DFT results

Formula  Symmetry  Case  Method  Atomic volume [A^3/atom]  experiment
ScGa3O6  Cm  +0.8% biaxial strain in the (001) plane  GFN1-xTB (tight binding)  10.4  -
Sb3AsSe3  R3m  -  PET-OMAD-S+D3(BJ) (machine-learned potential)  25.9  -
InHg3O2  Pmma  -  MACE-MPA-0 (machine-learned potential)  21.8  -
Mg3ZnO4  P3m1  -  r²SCAN  11.8  -
Dy2Co3Cu9Si7  P-6  -  GGA-PBE  13.6  -
L12 Pt3Sn  -  P = 4 GPa  r²SCAN  16.1  Pt3Sn (Pm-3m) at ambient pressure: volume 16.00 Å³/atom (diffraction)
Cu2CaGeTe4  I-42m  P = 4 GPa  PET-OMat-S (machine-learned potential)  25.5  -
Cd3PSb  Pmm2  -  GGA-PBEsol  26.3  -
Si3GeN4SeO  P1  P1 configuration, 46% heteroatomic pairs  GGA-PBEsol  13.1  -
Hf2ZrAl  Pmm2  -0.8% equibiaxial strain in (010)  PET-MAD-S 1.6 (machine-learned potential)  20.8  -
HgZnS2  P3m1  +2% biaxial strain in the (11-20) plane  PET-OMat-S (machine-learned potential)  23.9  -
AuCuGa4  Pmn21  -  GGA-PBEsol  16.3  -